Simulation summary

Formula & Space group & Theory & Formation enthalpy [eV atom⁻¹] & experiment \\
\hline
YCu & Cmcm & DFT-PBEsol & -0.24 & YCu (Pm-3m): formation enthalpy -39 kJ/mol \\